{"compound": "FrLuSe2", "space_group": "R-3m, No. 166", "method": "HISS", "calculated Eg^dir [eV]": 3.186}
{"compound": "IrSF", "space_group": "P3m1, No. 156", "system": "pressurized to 2 GPa", "method": "HSE06+D3", "calculated Eg^dir [eV]": 3.217}
{"compound": "Fr2AgAsCl6", "space_group": "Fm-3m, No. 225", "system": "+1.2% equibiaxial strain in (001)", "method": "hybrid DFT (HSE06)", "calculated Eg^dir [eV]": 3.270}
{"compound": "Cu2ZnGeTe4", "space_group": "I-42m", "system": "-4.5% uniaxial strain along [110], other dimensions held", "method": "hybrid DFT (HSE06)", "calculated Eg^dir [eV]": 0.484, "strain energy Es [meV atom⁻¹]": 17.05, "uniaxial stress (tension positive) [GPa]": -4.676}
{"compound": "Y2C3N6", "space_group": "C2/m", "system": "-4.5% biaxial strain in the (001) plane", "method": "DFT (PBEsol)", "calculated Eg^dir [eV]": 2.381}
{"compound": "Sr3GeO", "space_group": "Imma", "method": "HSEsol+SOC", "calculated Eg^dir [eV]": 0.451}
{"compound": "TiSi3O8", "space_group": "C2/m", "method": "DFT (LDA)", "calculated Eg^dir [eV]": 1.661}
{"compound": "chalcopyrite AgInSe2", "method": "HISS", "calculated Eg^dir [eV]": 1.249, "experiment": "band gap = 1.22 eV (single crystal, 295 K, optical absorption edge)"}
{"compound": "LuNbO4", "space_group": "P2/c, No. 13", "method": "DFT (LDA)", "calculated Eg^dir [eV]": 3.543}
{"compound": "LuInNb2O8", "space_group": "Cm, No. 8", "method": "SCAN+rVV10", "calculated Eg^dir [eV]": 4.287}
{"compound": "Li2TlGaTe4", "space_group": "I-4, No. 82", "system": "uniaxial strain ε = +1% along [001]", "method": "hybrid DFT (HSE06)", "calculated Eg^dir [eV]": 1.739}
{"compound": "SiP", "space_group": "R3m", "system": "+2% uniaxial strain along [1-100]", "method": "r2SCAN+D3(BJ)", "calculated Eg^dir [eV]": 2.044, "experiment": "unstrained SiP (Cmc21): band gap = 1.71 eV"}
{"compound": "SiGe", "space_group": "Pmma, No. 51", "method": "hybrid DFT (HSE06)", "calculated Eg^dir [eV]": 1.193}
{"compound": "In7P2As2Sb3", "space_group": "I-4m2", "method": "hybrid DFT (HSE06)", "calculated Eg^dir [eV]": 0.266}
{"compound": "YAlF6", "space_group": "Fm-3m, No. 225", "system": "+3% equibiaxial strain in (001)", "method": "HISS", "calculated Eg^dir [eV]": 10.36, "strain energy Es [meV atom⁻¹]": 21.93, "mean biaxial stress (tension positive) [GPa]": 6.946}
{"compound": "AcAg2BS4", "space_group": "I222, No. 23", "system": "uniaxial strain ε = -2.4% along [100]", "method": "DFT (PBEsol)", "calculated Eg^dir [eV]": 0.463}
{"compound": "TlTeH", "space_group": "P-1, No. 2", "method": "PBE0-1/3+SOC", "calculated Eg^dir [eV]": 0.986}
{"compound": "Al4PAsSb2", "space_group": "Amm2, No. 38", "method": "DFT (LDA)", "calculated Eg^dir [eV]": 0.604}
{"compound": "chalcopyrite-type ZnSiP2", "system": "+0.5% equibiaxial strain in (001)", "method": "DD-RSH-CAM", "calculated Eg^dir [eV]": 1.903, "experiment": "unstrained ZnSiP2 (I-42d): smallest direct gap = 3.03 eV (80 K, thermoreflection)"}
{"compound": "KLi2SbS4", "space_group": "I-42m, No. 121", "system": "shear strain of +1.5% between the [110] and [001] directions", "method": "hybrid DFT (HSE06)", "calculated Eg^dir [eV]": 3.297}
{"compound": "InGaTe3", "space_group": "Cmc2_1, No. 36", "system": "uniaxial strain ε = +4.5% along [100]", "method": "r2SCAN+D3(BJ)", "calculated Eg^dir [eV]": 0.736}
{"compound": "InGa2B2As5", "space_group": "R3m, No. 160", "method": "hybrid DFT (HSE06)", "calculated Eg^dir [eV]": 0.218}
{"compound": "CsScSe2", "space_group": "C2/c, No. 15", "method": "hybrid DFT (HSE06)", "calculated Eg^dir [eV]": 3.089}
{"compound": "AlPO4", "space_group": "P2_1, No. 4", "method": "HISS+SOC", "calculated Eg^dir [eV]": 8.332}
{"compound": "HfSnS4", "space_group": "P3m1, No. 156", "system": "-1.5% equibiaxial strain in (0001)", "method": "GW (G0W0@HSE06)", "calculated Eg^dir [eV]": 2.844}
{"compound": "Na2SnGeBr6", "space_group": "R3, No. 146", "method": "WC", "calculated Eg^dir [eV]": 1.664}
{"compound": "CdGaAlSeS2Te", "space_group": "P1", "method": "r2SCAN+SOC", "calculated Eg^dir [eV]": 2.014}
{"compound": "Sc8Se7S5", "space_group": "C2", "method": "BLYP", "calculated Eg^dir [eV]": 0.861}
{"compound": "InAl4NAs4", "space_group": "R3m, No. 160", "method": "DFT (r2SCAN)", "remark": "doubtful: the gap is so narrow that the bands may be crossed or inverted", "calculated Eg^dir [eV]": 0.143}
{"compound": "Li3H3I2ClBr3", "space_group": "Cm, No. 8", "system": "-0.5% equibiaxial strain in (001)", "method": "hybrid DFT (HSE06)", "calculated Eg^dir [eV]": 5.213}
{"compound": "m-ZrO2", "system": "uniaxial strain ε = -2.4% along [010]", "method": "DFT (r2SCAN)", "calculated Eg^dir [eV]": 4.378, "experiment": "unstrained ZrO2 (monoclinic, P21/c): smallest direct gap = 5.3 eV (electron energy loss spectroscopy)"}
{"compound": "InO", "space_group": "I4/mmm", "system": "at 4 GPa", "method": "M06-HF", "calculated Eg^dir [eV]": 8.199}